Calculated properties

Ba<sub>3</sub>SrAsSe<sub>2</sub>I (#6)
functional: HSE
enthalpy of formation: -1.92 eV atom⁻¹

CsRbLi<sub>2</sub>Zn<sub>2</sub>O<sub>4</sub> (#21), under uniaxial strain of -2% in the [001] direction
functional: GGA-PBEsol
softest optical mode frequency at q = 0 (negative if unstable): 45.45 cm^-1
one-third of the trace of the high-frequency dielectric tensor: 3.767
static refractive index n(0) averaged over directions: 1.941

NbW (#38)
functional: GGA-PBEsol
EPC constant λ: 0.270
electron mean free path λ (300 K): 14.95 nm

Pd<sub>2</sub>Ga<sub>3</sub> (#164)
functional: PET-OMat-S (machine-learned potential)
remark: without LO-TO splitting
ω<sub>max</sub>(Γ): 205 cm^-1

Ga2AlSb3 (I-4m2), +3.6% uniaxial strain along [100], other dimensions held
functional: PBEsol+D3
remark: doubtful: the gap is so narrow that the bands may be crossed or inverted
theoretical smallest direct gap: 0.093 eV

MgCdSTe (#156), under uniaxial strain of +1% in the [0001] direction
functional: r²SCAN
theoretical smallest direct gap: 1.118 eV

Ba<sub>3</sub>PtO<sub>4</sub> (#139)
functional: r²SCAN
enthalpy of formation: -2.29 eV atom⁻¹

magnesium carbodiimide (MgCN<sub>2</sub>) (#62)
functional: DD-r²SCANH
theoretical smallest direct gap: 7.226 eV

Mo<sub>3</sub>Cu (#10)
functional: HSE12s
theoretical energy gap: 0.00 eV

Na<sub>2</sub>SnTeO<sub>6</sub> (#148)
functional: MACE-MPA-0 (machine-learned potential)
remark: without LO-TO splitting
ω<sub>max</sub>(Γ): 739 cm^-1

SrCaNi<sub>2</sub>Zn (#44), in the SrCaPd<sub>2</sub>Zn lattice
functional: AM05
theoretical energy gap: 0.00 eV

Cs<sub>3</sub>KI<sub>4</sub> (#65)
functional: r²SCAN+D4
V/N: 54.6 Å^3/atom

Mg<sub>2</sub>LaAgF<sub>8</sub> (#139)
functional: GGA-PBEsol
V/N: 12.6 Å^3/atom

calcium pyrovanadate (Ca<sub>2</sub>V<sub>2</sub>O<sub>7</sub>) (#12)
functional: HSE
theoretical smallest direct gap: 4.884 eV
expt.: Ca2V2O7 (P-1): band gap = 2.67 eV (powder, UV-visible absorption edge)

EuGe2-type barium silicide, +2.4% uniaxial deformation along [0001], cell otherwise fixed
functional: r²SCAN
mean nearest-neighbor separation: 2.751 Å
shortest Ba–neighbor distance in the first coordination shell: 3.344 Å
distance from barium to the furthest atom in its first coordination sphere: 3.344 Å

BaTeI (#71)
functional: r²SCAN
V/N: 44.7 Å^3/atom

SrRuTeO6 (P312), at 5 GPa
functional: HSE
remark: without LO-TO splitting
ω<sub>max</sub>(Γ): 717 cm^-1

BaCa<sub>2</sub>Mg (#225)
functional: PET-OMat-S (machine-learned potential)
K<sub>0</sub>: 18 GPa

ZnPtH<sub>6</sub> (#148)
functional: HSE
theoretical smallest direct gap: 3.310 eV
VRH shear modulus G: 23.71 GPa
polycrystalline Young's modulus (Hill): 55.95 GPa
elastic stiffness coefficient c<sub>11</sub>: 57.99 GPa
elastic stiffness coefficient c<sub>12</sub>: 3.65 GPa
elastic stiffness coefficient c<sub>13</sub>: 14.13 GPa

K2NiF4-type calcium orthosilicate
functional: HSE
theoretical smallest direct gap: 6.957 eV

Sr<sub>2</sub>CuAl (#160)
functional: HSE
V/N: 35.2 Å^3/atom

GaAl<sub>2</sub>P<sub>3</sub> (#156)
functional: r²SCAN
V/N: 20.4 Å^3/atom

C54 TiSi2 (Fddd), +2.4% uniaxial strain along [100]
functional: MACE-MPA-0 (machine-learned potential)
total energy per atom referenced to zero strain: 5.698 meV atom⁻¹
uniaxial stress (+ tensile, − compressive): 5.449 GPa

LiTaPtCd (F-43m)
functional: GGA-PBEsol
K<sub>0</sub>: 164 GPa

Bi<sub>2</sub>InSbSe<sub>6</sub> (#6)
functional: GGA-PBEsol
remark: doubtful
static relative permittivity: 48.4

epsilon-Au<sub>3</sub>In, under uniaxial strain of -2% in the [001] direction
functional: PET-MAD-S 1.6 (machine-learned potential)
remark: without LO-TO splitting
ω<sub>max</sub>(Γ): 138 cm^-1

CaTiIr (#129)
functional: r²SCAN
ρ<sub>0</sub> × λ (∥ c): 33.96 10⁻¹⁶ Ω m²

2H-stannic sulfide (#164)
functional: r²SCAN+D3(BJ)
V/N: 23.0 Å^3/atom

CsYIn2Cl6 (R3)
functional: MS1
V/N: 37.5 Å^3/atom

GeF<sub>3</sub> (#225)
functional: WC
theoretical smallest direct gap: 3.907 eV

BaPtInSn<sub>2</sub> (#44)
functional: GGA-PBEsol
softest optical mode frequency at q = 0 (negative if unstable): 48.46 cm^-1

CsInSe<sub>2</sub> (#119)
functional: GGA-PBEsol
enthalpy of formation: -0.88 eV atom⁻¹